With WC, we obtain for Zn₃Cd₂S₃Se₂ (R3m, No. 160) (cell parameters taken from Mg₂Zn₃S₃Se₂) a calculated band gap of 0.9 eV.
With HSE06@PBE, we obtain for Sr2BiTaO6 (Pmm2) a calculated band gap of 2.7 eV.
With HSE06@PBE, we obtain for NbTaLiKO₆ (R3, No. 146) a calculated band gap of 4.6 eV.
With HSEsol, we obtain for As (Cmce) a calculated band gap of 0.0 eV. In experiments on As (Cmce), the band gap is 0.3 eV (orthorhombic, approximate, electrical gap, conductivity vs temperature).
Calculations on β-indium monoselenide (P6₃/mmc, No. 194) with PBE+D4 yield a calculated band gap of 0.3 eV. Experiment gives it a band gap of 1.27 eV (300 K, optical absorption).
With r2SCAN meta-GGA, we obtain for zinc-blende tin carbide a calculated band gap of 0.9 eV.
Calculations on SnHfS₄ (P3̄m1, No. 164) (cell parameters taken from HfSnSe₄) with PBE+D3(BJ) yield a calculated band gap of 1.1 eV.
Calculations on rutile molybdenum dioxide (initial structure: rutile) with r2SCAN meta-GGA yield a calculated band gap of 0.0 eV.
Calculations on MgRh (Pm3̄m, No. 221) (cell parameters taken from RhAl) with DFT (PBEsol) yield a calculated band gap of 0.0 eV.
With HSE06 hybrid DFT, we obtain for KCO2 (Pbam) a calculated band gap of 4.5 eV.
Calculations on Al₂Sc₅N₇ (C2/m, No. 12) ((001) in-plane biaxial strain of -1.5%) with LAK yield a calculated band gap of 1.0 eV.
Calculations on sodium oxide (Na₂O) (Pn3̄m, No. 224) with GW (G₀W₀@PBE) yield a calculated band gap of 1.3 eV.